Computed values

With DFT-HSE06, we obtain for CaTe (space group Pm-3m) (at 1.5 GPa) a lattice constant a of 3.874 Å, a mass density of 4.790 g/cm3, an average nearest-neighbor distance ⟨d_NN⟩ of 3.355 Å, a shortest bond length from Te to its first coordination sphere of 3.355 Å, a longest Te–X distance (X = first-shell neighbor) of 3.355 Å and a volumetric change of -3.243 %. Experiment gives CaTe (B1, Fm-3m) at ambient pressure a density of 4.33 g/cm³. With r²SCANh, we obtain for Ag2LiSe4Ta (space group P-42m) a calculated band-gap energy of 2.25 eV. Calculations on SrAg3 (space group R-3m) with SOGGA yield a volume per atom of 23.9 Å3/atom. Calculations on C10H8Br2Cl2N2Pd (space group P-1) (P = 2 GPa) with HSE06+D3(BJ) yield a min. optical phonon freq. at Γ (imag. as negative) of 47.15 cm^-1. Calculations on GeO2Pb6Si (space group P4/mmm) with DFT-PBEsol (remark: doubtful) yield a density of states N(E) averaged over approximately E_F ± 0.2 eV of 0.193 states/eV per atom. With DFT-HSE06, we obtain for Al2NbO8V (space group Pmma) ((001) in-plane biaxial strain of +1.2%) a calculated lowest direct band-gap energy E_dir of 4.624 eV, a strain energy of 1.081 meV per atom and a mean in-plane normal stress in the tension-positive convention of 1.329 GPa. Calculations on Sr4Ni5Pd3Sn2Ge6 (space group Fmm2) with DFT-HSE06 (remark: doubtful: it includes the strain energy of another functional's geometry) yield an enthalpy of formation of -0.55 eV per atom. Calculations on MoRh3Ti4 (space group P4/mmm) with DFT-r2SCAN yield a volume per atom of 15.0 Å3/atom. Calculations on CLiNO (space group Pm) with rev-vdW-DF2 yield a median energy of optical transitions of 6.817 eV. With DD-r²SCANH, we obtain for B4CaO7 (space group Cmcm) a calculated lowest direct band-gap energy E_dir of 10.72 eV. Calculations on Ba2MnS3 (space group Pnma) with DFT-r2SCAN (remark: not the ground state) yield a volume per atom of 27.6 Å3/atom. In the lab, it shows a volume of 26.93 Å³/atom (diffraction). With DFT (LDA), we obtain for W2MoSe3STe2 (space group P1) (P1 order with 38% unlike pairs) (remark: doubtful: it includes the strain energy of another functional's geometry) an enthalpy of formation of -0.48 eV per atom. Calculations on Nb7W5 (space group Cmmm) with SOGGA11 yield a density of states N(E) averaged over approximately E_F ± 0.4 eV of 0.833 states/eV per atom. With DFT-PBEsol, we obtain for AsCuLiRb (space group P2_1/m) ((001) in-plane biaxial strain of +2%) a volume per atom of 25.6 Å3/atom. Calculations on GaAuTe2 (space group R-3m) with DFT-r2SCAN yield an enthalpy of formation of -0.12 eV per atom. With DFT-HSE06, we obtain for MgO8S2Sr (space group R-3) a calculated lowest direct band-gap energy E_dir of 8.322 eV. Calculations on CoGaGe (space group P4/nmm) ((001) in-plane biaxial strain of -1.2%) with MACE-MPA-0 (machine-learned potential) yield a strain energy of 2.734 meV per atom and a mean in-plane normal stress in the tension-positive convention of -2.607 GPa. Calculations on Ga3InPSb3 (space group Amm2) (+3% (100) biaxial strain, out-of-plane dimension fixed) with DFT-HSE06 yield a calculated lowest direct band-gap energy E_dir of 0.155 eV. Calculations on Hf4GaS8 (space group F-43m) with DFT-r2SCAN yield a volume per atom of 21.6 Å3/atom. Calculations on Co3V (space group Pm-3m) with MS2 yield a density of states N(E) averaged over approximately E_F ± 0.2 eV of 0.524 states/eV per atom and an average band velocity magnitude at E_F of 3.223 10⁵ m/s. With MACE-MPA-0 (machine-learned potential), we obtain for Cr4W (space group I4/m) an elastic stiffness c44 of 84.16 GPa, a Hill-averaged Poisson ratio of 0.319, a longitudinal acoustic velocity (polycrystalline average) of 6.285 km s⁻¹, a transverse sound velocity v_t of the polycrystalline aggregate of 3.241 km s⁻¹ and a Debye temperature (elastic) of 461.6 K. Calculations on Cu4Pd8Sc3Y (space group Immm) (uniaxial [001] strain of +0.75%) with DFT-r2SCAN yield a density of states N(E) averaged over approximately E_F ± 0.4 eV of 0.302 states/eV per atom, a strain energy of 0.296 meV per atom and a longitudinal stress in uniaxial tension (+) or compression (−) of 0.951 GPa. With rVV10, we obtain for C3H6NSb (space group C2/c) (P = 3 GPa) a min. optical phonon freq. at Γ (imag. as negative) of 36.86 cm^-1. With LAK, we obtain for Au2InBi (space group P4/mmm) (-2.25% uniaxial strain along [100]) a density of states N(E) averaged over approximately E_F ± 0.2 eV of 0.440 states/eV per atom, a strain energy of 0.936 meV per atom and a longitudinal stress in uniaxial tension (+) or compression (−) of -0.305 GPa. Calculations on CuBiTe3 (space group Cmc21) with vdW-DF3-opt2 yield a volume per atom of 32.2 Å3/atom. With DFT-HSE06, we obtain for TiSiC2 (space group Pmc21) (on the lattice of HfSiC2) a calculated band-gap energy of 1.33 eV. With DFT-r2SCAN, we obtain for AuPtSe2 (space group P2/m) a ⟨d⟩ from the Se site to its 3 NNs of 2.477 Å. With DFT-PBEsol, we obtain for CoFe3MnPt (space group Pmm2) (lattice parameters set to MnFe3PtPd values) a near-E_F spin polarization of -18.54 %, a maximum local spin moment of 2.919 μB and a M_orb for the most magnetic atomic species of 0.003 μB. With DFT-PBEsol, we obtain for Cd5PbS5Te (space group P3m1) a volume per atom of 27.7 Å3/atom. Calculations on CrPt5 (space group Cmmm) with MACE-MPA-0 (machine-learned potential) (remark: without LO-TO splitting) yield a highest Γ-point phonon frequency of 195 cm^-1. With DFT-HSE06, we obtain for C6GeSi3 (space group Cm) (uniaxial [100] strain of -2.4%) an absorption edge at α = 10 μm⁻¹ of 4.284 eV, an optical reflectance for 589 nm light of 22.01 %, a refractive index n (λ = 589 nm) of 2.767, a k at 589 nm of 0.003, a refractive index n (λ = 193 nm) of 3.588 and a k at 193 nm of 1.030. With DFT-PBEsol, we obtain for CuNa5O2Te (space group P4/mmm) (sheared by +3.6% between the [100] and [001] axes) a CBM effective mass of 0.47 m_0.